Simulation summary

Formula & Symmetry & System & Theory & Volume [Å³ per atom] & experiment \\
\hline
AuCuNi2Sn8 & P4/mmm & 1:1 superlattice & PBEsol & 21.5 & - \\
Bi2O3 & P-3m1 & - & r²SCAN & 15.4 & Bi2O3 (P-421c): volume 16.91 Å³/atom (diffraction) \\
Ag4BaCaGe4 & P4/mmm & 1:1 superlattice & r²SCAN & 21.7 & - \\
YbPtPb2 & P4/mmm & - & SCAN & 22.5 & - \\
Cu4LaLi2P4Y & P-3m1 & 2:2 superlattice & r²SCAN & 15.6 & - \\
KTiO3 & C2/m & - & HSE06 & 12.3 & - \\
PRuSe & P21/c & - & SevenNet-l3i5 (machine-learned potential) & 16.7 & - \\
SbSeU & P4/nmm & - & r²SCAN & 26.4 & volume 25.20 Å³/atom (diffraction) \\